Simulation summary

* antiperovskite Mn3GaC (space group Pm-3m), spins ferromagnetic: AM05 magnetic moment per atom 0.78 Bohr magnetons per atom [observed: Mn3GaC (Pm-3m): saturation moment per atom 0.6622 μB (powder, in a saturating field, 4.2 K, high-field magnetisation)]
* MoTe₂ (space group #205): WC magnetic moment per atom 0.67 Bohr magnetons per atom